DFT results

According to r²SCAN, LaRu4Sb12 (Im-3) has a volume of 24.0 Å³/atom. According to r2SCAN0, terbium orthoferrite (TbFeO3) (Pnma, no. 62) has a volume of 11.2 Å³/atom. Experimentally, TbFeO3 (Pnma) has a volume of 11.39 Å³/atom (diffraction). At the r²SCAN level, gadolinium hexaboride (GdB6) (Pm-3m, no. 221) shows a volume of 9.8 Å³/atom. Experimentally, GdB6 (Pm-3m) has a volume of 9.93 Å³/atom (diffraction). According to HSE06+D3, half-Heusler TiCoSb (F-43m) has a volume of 15.7 Å³/atom.